First-principles data

formula & space group & system & theory & remark & result & experiment \\
\hline
orthorhombic O4 Ta1 Ti1 & Cmmm & at a pressure of 2.5 GPa & LDA+U & - & total magnetic moment per atom 0.10 μ_B/atom & - \\
2H-SnS$_{2}$ & - & +1% (0001) biaxial strain & r²SCAN+D3(BJ) & - & atomic volume 23.2 Å3/atom & - \\
Cs6OCl4 & R-3c & - & MACE-MPA-0 (machine-learned potential) & - & atomic volume 40.8 Å3/atom & volume 38.18 Å³/atom (diffraction) \\
trigonal Al1 Gd1 O3 & P3m1 & - & rigid-ion Morse (force field) & doubtful: it relaxed to a cell whose proportions differ from the given one's by over 8% & B$_{0}$ 112 GPa & Al1 Gd1 O3 (orthorhombic perovskite, Pnma): bulk modulus 191 GPa (single crystal, single-crystal XRD) \\
orthorhombic Ag1 Au2 Sn1 & Amm2 & - & r²SCAN+rVV10 & - & density of states within about 0.2 eV of the Fermi energy 0.261 states/eV per atom & - \\
monoclinic Pb1 Si7 & Pm & - & DFT (PBEsol) & - & atomic volume 21.9 Å3/atom & - \\
CsCl-type CsAu & - & uniaxial strain ∥ [110]: +1% & PET-OMAD-S (machine-learned potential) & - & E$_{strained}$ − E$_{unstrained}$ 0.225 meV/atom; uniaxial stress (tension positive) 0.209 GPa & - \\
rhombohedral Li2 Nb1 O6 Ta1 & R$\bar{3}$ & +1.6% (0001) biaxial strain & DFT (PBEsol) & - & atomic volume 10.8 Å3/atom & - \\
orthorhombic Ag5 Cu1 Sn2 & Pmm2 & +3% (001) biaxial strain & MACE-MPA-0 (machine-learned potential) & - & atomic volume 19.1 Å3/atom & - \\
trigonal Ga2 N3 Sc1 & P3m1 & - & DFT-LDA & - & atomic volume 12.2 Å3/atom & - \\
hexagonal Ba1 Mn1 O3 & P6$_{3}$mc & - & WC & - & total magnetic moment per atom 0.60 μ_B/atom & - \\
monoclinic Se4 Ti1 Zr1 & P2/m & -2.4% (100) biaxial strain & r²SCAN+D3(BJ) & - & atomic volume 22.8 Å3/atom & unstrained Se4 Ti1 Zr1 (P2/m): volume 23.13 Å³/atom (diffraction) \\
orthorhombic Br1 Cs1 I5 Rb1 Si1 & Imm2 & under biaxial strain of +2.4% in the (001) plane, other dimensions fixed & DFT (PBE) & doubtful & reciprocal of the direction-averaged inverse hole effective mass 1.028 m₀ & - \\
InGaAlP3 & Imm2 & - & SevenNet-0 (machine-learned potential) & without LO-TO splitting & highest Γ-point phonon frequency 391 cm-1 & - \\
orthorhombic Cd1 F7 Li1 Ni2 & Imma & - & PBE+U & - & a-axis length 7.152 angstrom; lattice parameter b 7.336 angstrom; c lattice constant 10.22 angstrom & - \\
tetragonal Al1 Ga2 O6 Sc1 & P4/mmm & - & SevenNet-0 (machine-learned potential) & without LO-TO splitting & highest Γ-point phonon frequency 758 cm-1 & - \\
Ba3HfSn2O9 & P4/mmm & - & DFT (PBEsol) & - & ΔE$_{f}$ -2.74 eV per atom & - \\
monoclinic Hg1 Mg3 S2 Se2 & Cm & using the Cd$_{3}$HgS$_{2}$Se$_{2}$ cell parameters & DFT-LDA & - & effective mass of electrons 0.13 m₀ & - \\
orthorhombic Al1 Ga6 Sb7 & Imm2 & -0.5% (001) biaxial strain & MACE-MPA-0 (machine-learned potential) & - & atomic volume 29.7 Å3/atom & - \\
B2 ScCu & Pm-3m & - & DFT (r2SCAN) & - & density of states within about 0.2 eV of the Fermi energy 0.635 states/eV per atom; ⟨v$_{F}$⟩ 5.420 10⁵ m/s; Voigt–Reuss–Hill shear modulus 43.07 GPa; E$_{VRH}$ 112.3 GPa; stiffness matrix element C11 140.5 GPa; stiffness matrix element C12 72.48 GPa & - \\
Al4PAs3 & Pmm2 & +2% biaxial strain in the (001) plane & DFT (PBEsol) & doubtful & orientationally averaged electronic relative permittivity ε$_{r}$,∞ 9.396; directionally averaged long-wavelength refractive index 3.065 & - \\
orthorhombic Mo1 N8 Nb7 & Pmm2 & - & DFT (PBEsol) & - & ΔE$_{f}$ -1.25 eV per atom & - \\
rhombohedral Ba2 La1 O6 Ta1 & R$\bar{3}$ & -1% (0001) biaxial strain & DFT (PBEsol) & - & atomic volume 15.8 Å3/atom & - \\
SnGe2SiO8 & Cmmm & -1.5% uniaxial strain along [100] & rigid-ion Morse (force field) & - & E$_{strained}$ − E$_{unstrained}$ 3.057 meV/atom; uniaxial stress (tension positive) -6.809 GPa & - \\
Cl2 Hf4 O1 P2 Se3 & - & nanosheet & HSE06@PBE & - & theoretical lowest direct band-gap energy E$_{dir}$ 0.998 eV & - \\
S1 Se1 Sn2 & - & nanosheet & DFT (PBE) & - & electron affinity 3.21 eV & - \\
S1 Se3 W2 & - & nanosheet & DFT (PBEsol) & - & effective mass of electrons 0.36 m₀ & - \\
orthorhombic Ge1 N3 O2 Y3 & Fmm2 & - & DFT (r2SCAN) & - & atomic volume 12.6 Å3/atom & - \\
Al2NP & R3m & -0.8% uniaxial strain along [1-100] & DFT (PBEsol) & - & atomic volume 14.9 Å3/atom & - \\
orthorhombic As1 Cd1 & Pbca & -0.8% (001) biaxial strain & HSE06@PBE & - & theoretical lowest direct band-gap energy E$_{dir}$ 1.016 eV & - \\
cubic Al1 Cu1 & Pm$\bar{3}$m & - & DFT (r2SCAN) & - & density of states within about 0.2 eV of the Fermi energy 0.287 states/eV per atom; ⟨v$_{F}$⟩ 9.106 10⁵ m/s & - \\
tetragonal Ag1 Cu1 Nb2 & P4mm & - & DFT (PBE) & - & density of states within about 0.2 eV of the Fermi energy 0.871 states/eV per atom; ⟨v$_{F}$⟩ 3.506 10⁵ m/s & - \\